Calculated properties

Formula, Symmetry, Method, net spin moment [μB per atom], lab value
orthorhombic Li2GeO3, "Cmc21, orthorhombic", PBE0, 0.00, -
rhombohedral NaLiSn2Cl6, "R3, rhombohedral", DFT (r2SCAN), 0.00, -
rhombohedral K3AsS4, "R3c, rhombohedral", DFT (r2SCAN), 0.00, -
tetragonal Tl2PdSiS4, "I4/mcm, tetragonal", r2SCAN+rVV10, 0.00, -
monoclinic Si2P4O3F2, "P21, monoclinic", r2SCAN+rVV10, 0.00, -
monoclinic HfTe3, "C2/m, monoclinic", rev-vdW-DF2, 0.00, -
D019 Fe3Sn, P63/mmc, DFT (r2SCAN), 2.00, "net moment 1.7 μB/atom (at 2 K, by SQUID magnetometry, on a single crystal)"
K2NiF4-type Cs2CdCl4, -, r2SCAN+rVV10, 0.00, -
tetragonal KTlSe2, "I-42d, tetragonal", DFT (r2SCAN), 0.00, -
rhombohedral KPd3IrTe5, "R3m, rhombohedral", r2SCAN+rVV10, 0.00, -
rhombohedral Na2Nb2TeS3, "R3m, rhombohedral", DFT (r2SCAN), 0.00, -
orthorhombic Al4O2(BO4)(BO3), "Cmc21, orthorhombic", DFT (r2SCAN), 0.00, -
YRhBi, F-43m, DFT (r2SCAN), 0.00, -
CsAlSiSe4, I-4, r2SCAN+rVV10, 0.00, -
tetragonal Ag4CuI4Br, "I4, tetragonal", r2SCAN+rVV10, 0.00, -
GaCl, Cmcm, r2SCAN+D4, 0.00, -
monoclinic CsNbB2O6, "Cm, monoclinic", DFT (r2SCAN), 0.00, -
tetragonal ThPoTe3, "P4/nmm, tetragonal", rev-vdW-DF2, 0.00, -
rhombohedral MgGaF3, "R3m, rhombohedral", r2SCAN+rVV10, 0.00, -
cubic RbNaNiF6, "F-43m, cubic", r2SCAN+U, 0.00, -
tetragonal TlNbO3, "P4mm, tetragonal", r2SCAN+rVV10, 0.00, -
trigonal Ba3Ga3TaSi2O14, "P321, trigonal", DFT (r2SCAN), 0.00, -
monoclinic SnIrSe, "P21/c, monoclinic", DFT (r2SCAN), 0.00, -
TcO3F, P-421m, r2SCAN+rVV10, 0.00, -
SrSiF6, R-3m, DFT (r2SCAN), 0.00, -
trigonal BaBeTiO4, "P3, trigonal", r2SCAN+rVV10, 0.00, -
orthorhombic Li2CuSiP, "Pmm2, orthorhombic", DFT (r2SCAN), 0.00, -
tetragonal Na6Li2Hg, "P4/nmm, tetragonal", DFT (r2SCAN), 0.00, -
cubic CsVI3, "Pm-3m, cubic", r2SCAN+rVV10, 0.00, -
Pd2SnTe6, P-3m1, DFT (r2SCAN), 0.00, -
tetragonal PdCu2H2, "I-4m2, tetragonal", DFT (r2SCAN), 0.00, -
PtSiS, Pca21, DFT (r2SCAN), 0.00, -